{"formula": "BeCuGaSe3", "sg": "Cc", "xc": "TASK", "calculated Eg^dir [eV]": 1.821}
{"formula": "Li2BeSnSe4", "sg": "I-4", "case": "at 0.5 GPa", "xc": "rev-vdW-DF2", "me* [m_0]": 0.30}
{"formula": "AlB4N5", "sg": "I-4", "case": "+3% uniaxial strain along [001], other dimensions held", "xc": "HSE06", "calculated Eg^dir [eV]": 5.758, "orientationally averaged effective hole mass (harmonic average) [m_0]": 0.567, "elastic strain energy [meV per atom]": 11.65, "uniaxial stress (tension positive) [GPa]": 19.02}
{"formula": "C18H4Cl4As4S4", "sg": "P-1", "case": "+3% uniaxial strain along [001], other dimensions held", "xc": "PET-OMat-S+D3(BJ) (machine-learned potential)", "elastic strain energy [meV per atom]": 3.001, "uniaxial stress (tension positive) [GPa]": 1.813}
{"formula": "Hf2TiS4Se2", "sg": "P-3m1", "xc": "LDA", "DOS within ~0.2 eV of EF [states/eV per atom]": 0.130}
{"formula": "β-MnO2", "sg": "P42/mnm", "measured": "ordered moment = 2.34 μB (for Mn)", "xc": "PBEsol", "DOS within ~0.2 eV of EF [states/eV per atom]": 0.241, "largest atomic spin magnetic moment [μB]": 2.133}
{"formula": "Ag2PbSe3", "sg": "Cmc21", "xc": "PBEsol", "DOS within ~0.4 eV of EF [states/eV per atom]": 0.495}
{"formula": "Na2InH5", "sg": "P4/mmm", "xc": "PBEsol", "remark": "without LO-TO splitting", "highest-frequency Γ mode without LO–TO splitting [cm⁻¹]": 1717}
{"formula": "V2Al", "sg": "Cmcm", "xc": "TM", "E_f [eV per atom]": -0.2}
{"formula": "LiAuBi2Se4", "sg": "P2/m", "xc": "PET-OMat-S (machine-learned potential)", "minimum optical phonon frequency ω_min at the Γ point (imaginary modes negative) [cm⁻¹]": -84.57}
{"formula": "K2GaH5", "sg": "P4/mmm", "xc": "HSE06", "calculated bandgap energy [eV]": 2.1}
{"formula": "Sr2Bi2O2Se3", "sg": "C2/m", "case": "-1.5% biaxial strain in the (001) plane", "xc": "r2SCAN", "me* [m_0]": 0.44}
{"formula": "Zr2OsCo", "sg": "R-3m", "case": "-3% biaxial strain in the (110) plane", "xc": "PBEsol", "remark": "not the ground state", "calculated bandgap energy [eV]": 0.0}
{"formula": "Mg2CdZnS4", "sg": "Cm", "case": "Cm order", "xc": "PBEsol", "remark": "doubtful: it relaxed to a cell whose proportions differ from the given one's by over 8%", "cell volume per atom [Å^3/atom]": 22}
{"formula": "CuAu-ordered GaP0.5As0.5", "measured": "GaP0.5As0.5 (alloy, F-43m): band gap = 2.0 eV (300 K)", "xc": "PBEsol+D3(BJ)", "calculated bandgap energy [eV]": 1.2}
{"formula": "Ba3Cu4Sb4", "sg": "C2/m", "xc": "PBEsol", "E_f [eV per atom]": -0.6}
{"formula": "Nb7Ti", "sg": "I4/mmm", "xc": "HSEsol", "DOS within ~0.2 eV of EF [states/eV per atom]": 1.266, "elastic stiffness coefficient c13 [GPa]": 144.7, "elastic stiffness coefficient c33 [GPa]": 248.9, "ν_VRH": 0.437, "longitudinal sound velocity vl (polycrystalline) [km/s]": 5.016, "transverse wave speed cT in a polycrystalline solid [km/s]": 1.673}
{"formula": "ZrSi4C3Ge2", "sg": "Imm2", "xc": "rev-vdW-DF2", "cell volume per atom [Å^3/atom]": 15}
{"formula": "LaFeSnN", "sg": "P4/nmm", "case": "spins ferromagnetic", "xc": "HSE06", "largest atomic spin magnetic moment [μB]": 2.958}
{"formula": "Au2Al", "sg": "P63/mmc", "measured": "Au2Al (γ): formation enthalpy = -104.7 kJ/mol", "xc": "HSE06", "remark": "doubtful: it includes the strain energy of another functional's geometry", "E_f [eV per atom]": -0.3}
{"formula": "AuS2TaO7", "sg": "Cmcm", "xc": "MACE-MPA-0+D3(BJ) (machine-learned potential)", "remark": "without LO-TO splitting", "highest-frequency Γ mode without LO–TO splitting [cm⁻¹]": 962}
{"formula": "SrFeBi2O6", "sg": "R3", "case": "spins parallel", "xc": "sX-LDA", "largest atomic spin magnetic moment [μB]": 4.537}
{"formula": "La2OsRhSi4", "sg": "Amm2", "xc": "PBEsol", "a-axis lattice constant [Å]": 4.112, "unit cell dimension b [Å]": 4.232, "cell parameter along the c axis [Å]": 17.16, "mass density [g/cm3]": 7.601, "nearest-neighbor distance averaged over all atoms [Å]": 2.577}
{"formula": "Co2Ir6Ni", "sg": "Fmmm", "xc": "PET-OMat-S (machine-learned potential)", "remark": "without LO-TO splitting", "highest-frequency Γ mode without LO–TO splitting [cm⁻¹]": 248}